When cubic TiRhCuSn (110) (space group F-43m, cubic) (film thickness 8.8 Å) is calculated with PBEsol, the surface energy is 1.58 J/m2. We ran r2SCAN on HoAu2 (space group I4/mmm) and found that its volume is 21.1 Å³/atom. Experiment gives it a volume of 20.15 Å³/atom (diffraction). We ran HSE06 on a neutral vacancy on the La sublattice (site 1 of 2) in tetragonal La8Sb5Te (space group I-4, tetragonal) (28 atoms per supercell) and found that its density of states within about 0.4 eV of the Fermi level is 0.755 states/eV per atom. We ran PBEsol+SOC on tetragonal TaRh (space group P4/nmm, tetragonal) (remark: doubtful) and found that its mean Fermi velocity is 3.752 10⁵ m/s. We ran sX-LDA on CdO (space group P63/mmc) and found that its calculated smallest direct gap is 1.276 eV. Measurements on CdO (Fm-3m) find a smallest direct gap of 2.29 eV (polycrystal, optical, degenerate n-type, annealed at 1000 C, Burstein shifted, photocurrent spectroscopy). We ran PET-OMAD-S (machine-learned potential) on tetragonal ordered TaW0.8Mo0.2 (space group P4/mmm, tetragonal) (remark: without LO-TO splitting) and found that its top optical phonon is 219 cm-1. We ran optB88-vdW on the (100) surface of Ca2SnO4 (space group Pbam) (8.6 Å film) and found that its ionization energy is 5.56 eV. When rhombohedral BaPt2In (space group R-3m, rhombohedral) is calculated with PBEsol, the elastic Debye temperature is 182.8 K.